Computed values

Calculations on HfZr2GeSi2N8 in Pm with DFT-PBEsol (remark: doubtful: it includes the strain energy of another functional's geometry) yield a formation energy from the elements of -1.24 eV per atom.
Calculations on Hf3Sb2S3 in P-62m with DFT-r2SCAN (remark: doubtful: it includes the strain energy of another functional's geometry) yield a formation energy from the elements of -1.09 eV per atom.
Calculations on AlGaPSb in P3m1 with DFT-PBEsol yield a formation energy from the elements of -0.17 eV per atom.
Calculations on Si7C4Ge3 in R3m with DFT-PBE yield a formation energy from the elements of 0.30 eV per atom.
Calculations on Al2In8P6SbAs3 in Pm with DFT (LDA) yield a formation energy from the elements of -0.22 eV per atom.
Calculations on TaNbP2 in Imm2 with DFT-PBEsol (remark: doubtful: it includes the strain energy of another functional's geometry) yield a formation energy from the elements of -1.06 eV per atom.
Calculations on Ti2SeS in P-6m2 with PET-OMat-S (machine-learned potential) yield a formation energy from the elements of -1.26 eV per atom.
With PET-OMAD-S (machine-learned potential), we obtain for Cd5STe4 in R3m a formation energy from the elements of -0.40 eV per atom.
With DFT-PBE, we obtain for ZrHfCo4Ge4 in Cmmm a formation energy from the elements of -0.38 eV per atom.
Calculations on Ba3Sr in Fm-3m with DFT-PBE (remark: doubtful: it includes the strain energy of another functional's geometry) yield a formation energy from the elements of 0.02 eV per atom.
With DFT-r2SCAN, we obtain for CdMgCa2F8 in Pmm2 (remark: doubtful: it includes the strain energy of another functional's geometry) a formation energy from the elements of -3.65 eV per atom.
Calculations on HfCd2SiO6 in Cm with DFT-PBE yield a formation energy from the elements of -2.09 eV per atom.
Calculations on AlGaN2 in Pmn21 with DFT (LDA) (remark: doubtful: it includes the strain energy of another functional's geometry) yield a formation energy from the elements of -1.28 eV per atom.
Calculations on BeMgO2 in P3m1 with DFT-r2SCAN (remark: doubtful: it includes the strain energy of another functional's geometry) yield a formation energy from the elements of -2.77 eV per atom.
Calculations on ilmenite CdTiO3 in R-3 with SevenNet-0 (machine-learned potential) yield a formation energy from the elements of -2.31 eV per atom. Experimentally, it has a formation enthalpy of -1231 kJ/mol, or -2.551 eV/atom (298 K, Barin's thermochemical tables).
Calculations on Al9Nb2Ti in C2/m with r2SCAN+rVV10 (remark: doubtful: it includes the strain energy of another functional's geometry) yield a formation energy from the elements of -0.47 eV per atom.
With DFT (LDA), we obtain for α-NiS in P63/mmc a formation energy from the elements of -0.54 eV per atom. When it is measured, the formation enthalpy is -92.8 kJ/mol, or -0.481 eV/atom (NiAs type, 298 K).
With LAK, we obtain for BaSrTi2Te6 in P-6m2 (remark: doubtful: it includes the strain energy of another functional's geometry) a formation energy from the elements of -1.00 eV per atom.
With DFT-PBE, we obtain for In2Te3 in Imm2 a formation energy from the elements of -0.31 eV per atom. Measurements on In2Te3 (F-43m) find a formation enthalpy of -45.8 kcal/mol (298 K).
With MACE-MPA-0 (machine-learned potential), we obtain for Ni2Co3Si10 in Immm a formation energy from the elements of -0.46 eV per atom.
Calculations on B2NP in R3m with PET-OMAD-S (machine-learned potential) yield a formation energy from the elements of -0.38 eV per atom.
Calculations on Zr2WMoAl12 in Pmmm with MACE-MPA-0 (machine-learned potential) yield a formation energy from the elements of -0.35 eV per atom.
Calculations on Ti3Zr2HfN6 in C2/m with optB88-vdW (remark: doubtful: it includes the strain energy of another functional's geometry) yield a formation energy from the elements of -2.13 eV per atom.
With RPBE, we obtain for MoWSi4 in C2/m a formation energy from the elements of -0.37 eV per atom.
Calculations on a two-dimensional structure of CdCaCl4 in C2/m (number of layers: 1) with PBE+D3(BJ) yield a formation energy from the elements of -1.81 eV per atom.
With r2SCAN+rVV10, we obtain for a sheet of MnFeP2Te6 in R3 (1 layer) (remark: doubtful: it includes the strain energy of another functional's geometry) a formation energy from the elements of 0.08 eV per atom.
Calculations on Rb4B4Se5S7 in P1 with DFT-PBEsol yield a formation energy from the elements of -0.68 eV per atom.
Calculations on Nb5S8 in C2/m with DFT (LDA) (remark: doubtful: it includes the strain energy of another functional's geometry) yield a formation energy from the elements of -1.44 eV per atom.
Calculations on a two-dimensional structure of Sn3S2Te4 with SCAN (remark: doubtful: it includes the strain energy of another functional's geometry) yield a formation energy from the elements of -0.09 eV per atom.
Calculations on Ti2PbSrO6 in I-42m with MACE-MPA-0+D3(BJ) (machine-learned potential) yield a formation energy from the elements of -2.95 eV per atom.
Calculations on Hf2LaKO6 in Fm-3m with SevenNet-l3i5 (machine-learned potential) yield a formation energy from the elements of -3.21 eV per atom.
Calculations on ZrGe3O8 in P2/m with DFT-PBEsol yield a formation energy from the elements of -2.16 eV per atom.